Simulation summary

Q: What does GGA-PBE give for a (101)-oriented KFe₂As₂ surface (I4/mmm) (3.6 Å film)?
A: The computed electronic band gap is 0.0 eV.
In the lab, bulk KFe2As2 (I4/mmm) shows a band gap of 0 eV (a metal, no gap).

Task: estimate the EAM (force field) result for a (001)-oriented PdNi surface (Pmmn) (21.6 Å film).
Answer: surface energy 1.8 J/m2

Q: What does bond-order (force field) give for a (100)-oriented Cd₄ZnTe₅ surface (Imm2) (9.2 Å film)?
A: The surface energy is 0.6 J/m2.

Q: What does GGA-PBEsol give for the (110) surface of TiCrN2 (P4/mmm) (4.2 Å film)?
A: The mean NN distance is 1.972 Å, the slab thickness d between the centres of the outermost atoms is 2.286 Å and the shortest interatomic distance d_min is 1.954 Å.

Task: estimate the r²SCAN result for a freestanding sheet of BiSb₃O₄Br₄ (remark: doubtful).
Answer: electron affinity χ 4.8 eV

Task: estimate the PET-OMat-S (machine-learned potential) result for a neutral Zr vacancy defect (4-fold site) in Zr₃GeO₈ (I4̄2m) (24-atom cell, from the pure elements).
Answer: formation energy E_f 16.1 eV

Q: What does GGA-PBE give for neutral Si on the Co site (site 1 of 2) in CaZrCo₄Si₄ (C2/m) (30-atom cell, from the pure elements) (remark: doubtful: it includes the strain energy of another functional's geometry)?
A: The formation energy E_f is 1.3 eV.

Q: What does GGA-PBE give for neutral interstitial H in AlScInN₃ (P3m1) (24-atom cell)?
A: The maximum host-atom displacement is 0.230 Å.

Task: estimate the GGA-PBE result for a N-on-O substitution in calcite-type ScBO₃ (8.33% N).
Answer: lattice parameter along the a axis 4.803 Å, c lattice constant 15.53 Å, ⟨dNN⟩ at the dopant site 1.444 Å and per-atom volume change ΔV/V0 1.159 %

Q: What does vdW-DF give for a (110) film of NiAl (about 12 Å thick)?
A: The mean density of states in a window of roughly ±0.2 eV centred on EF is 0.468 states/eV per atom.

Q: What does r²SCAN give for a (010)-oriented In₂AlP₂Sb surface (Imm2) (4.3 Å film)?
A: The electron affinity χ is 3.4 eV.

Task: estimate the PBE0 result for TiSiC₂ (P6₃mc).
Answer: computed widest gap in the density of states around EF 2.720 eV and computed energy gap between occupied and unoccupied states 2.720 eV

Q: What does GGA-PBE give for substitutional Al in Ge (P3̄m1) (1 in 36)?
A: The computed energy gap between occupied and unoccupied states is 0.000 eV.

Q: What does PBE+D3(BJ) give for a freestanding sheet of Bi₂Te₂Se (R3m) (2 layers)?
A: The cleavage energy Ecl is 0.5 J/m2.

Q: What does LDA give for neutral S on the Se site (site 2 of 2) in In₃GaSe₂S₂ (P3m1) (32-atom cell, from the pure elements) (remark: doubtful: it includes the strain energy of another functional's geometry)?
A: The formation energy E_f is -0.3 eV.

Task: estimate the LDA result for a sheet of ZrSSe (P3m1) (2 layers).
Answer: cleavage energy Ecl 0.3 J/m2

Task: estimate the GGA-PBE result for a (010)-oriented In₃AlGaN₂As₃ surface (Cm) (7.8 Å film).
Answer: electron affinity χ 4.3 eV

Task: estimate the GGA-PBEsol result for Hg substituting for Na in NaLiNb2O6 (R3) (1 in 4).
Answer: total spin magnetic moment of the cell 1 Bohr magnetons and largest single-site spin moment (m_max) 0.212 Bohr magnetons

Q: What does r²SCAN give for an As-on-Ge substitution (next to 2 Si and 2 Sn) in SnSi₃CGe₃ (Pm) (16.7% As)?
A: The mean density of states in a window of roughly ±0.4 eV centred on EF is 0.133 states/eV per atom.

Q: What does r²SCAN give for β-brass (CuZn) (Pm-3m)?
A: The mean density of states in a window of roughly ±0.4 eV centred on EF is 0.235 states/eV per atom.

Task: estimate the LDA result for the (110) surface of rock-salt InN (Fm-3m) (9.8 Å film).
Answer: mean density of states in a window of roughly ±0.2 eV centred on EF 0.148 states/eV per atom

Q: What does r²SCAN give for InGa₅N₆ (Cm)?
A: The volume is 12 Å³/atom.

Q: What does MACE-MPA-0 (machine-learned potential) give for SiGe₃O₈ (P3)?
A: The formation energy is -2.1 eV atom⁻¹.

Task: estimate the r²SCAN result for a neutral Zr vacancy defect in Hf₂ZrCN₂ (P3̄m1) (24-atom cell, from the pure elements).
Answer: formation energy E_f 2.8 eV

Q: What does r²SCAN give for SnSi9 (Cm)?
A: The volume is 21 Å³/atom.

Task: estimate the MACE-MPA-0 (machine-learned potential) result for HfSnSi2O8 (I-4).
Answer: arithmetic mean of the Voigt and Reuss shear moduli 82.88 GPa, Young's modulus (Voigt–Reuss–Hill average) 220.3 GPa, C11 413.3 GPa, C12 184.3 GPa, C13 139.6 GPa and C33 255.4 GPa

Task: estimate the LDA result for a freestanding sheet of alpha-GeSe (3 layers) (remark: doubtful).
Answer: reciprocal of the direction-averaged inverse hole effective mass 0.156 m_e

Q: What does GGA-PBE give for HfMoC (P3m1)?
A: The volume is 14 Å³/atom.

Q: What does LDA give for neutral Se on the W site in NbWSe₄ (P6̄m2) (under -2.4% of biaxial strain in the (0001) plane, 24-atom cell, from the pure elements) (remark: doubtful: it includes the strain energy of another functional's geometry)?
A: The formation energy E_f is 4.6 eV.

Task: estimate the LDA result for a neutral Se interstitial in ZnIn2Se4 (I-4) (35-atom cell).
Answer: computed widest gap in the density of states around EF 0.529 eV and computed energy gap between occupied and unoccupied states 0.529 eV
In the lab, undoped ZnIn2Se4 (defect chalcopyrite, I-4) shows a band gap of 1.82 eV (photoelectric).

Task: estimate the optB88-vdW result for a (112̄0)-oriented SnSiGe₂ surface (P3m1) (8.2 Å film, hydrogen-capped).
Answer: computed minimum direct band gap 1.510 eV

Q: What does GGA-PBEsol give for a (0001)-oriented SnO₂ surface (P3₁21) (6.3 Å film)?
A: The electron affinity χ is 6.4 eV.
Experimentally, SnO2 (P42/mnm) has an electron affinity of 4.8 eV.